NaTbSe2 [R-3m] / DFT-PBEsol / lattice parameter a: 4.112 Å / lattice constant c: 20.63 Å / D_calc: 5.605 g/cc / mean NN distance: 2.894 Å / minimum first-shell distance around Se: 2.855 Å / maximum distance from Se to its first-shell neighbors: 3.011 Å; vs experimental value: a = 4.142, c = 20.8 Å (α-NaFeO2 type, hexagonal axes)
TiMoCo6 [P-6m2], -3% biaxial strain in the (0001) plane / DFT-r2SCAN / lattice parameter a: 4.887 Å / lattice constant c: 4.126 Å / D_calc: 9.677 g/cc / mean NN distance: 2.378 Å / minimum first-shell distance around Mo: 2.444 Å / maximum distance from Mo to its first-shell neighbors: 2.525 Å
TiSi2O6 [C2] / DFT-r2SCAN / lattice parameter a: 9.318 Å / lattice constant b: 4.913 Å / lattice constant c: 5.636 Å / D_calc: 2.575 g/cc / mean NN distance: 1.640 Å / angle β between the conventional lattice vectors a and c: 91.03 deg
barium titanium oxide (BaTiO3) [Amm2] / DFT-PBEsol / lattice parameter a: 3.955 Å / lattice constant b: 5.654 Å / lattice constant c: 5.671 Å / D_calc: 6.107 g/cc / mean NN distance: 2.072 Å; vs experimental value: a = 3.99, b = 5.669, c = 5.682 Å (diffraction, on the paper's own axes); BaTiO3 (P4mm): density 5.9 g/cm³ (single crystal, given as specific gravity)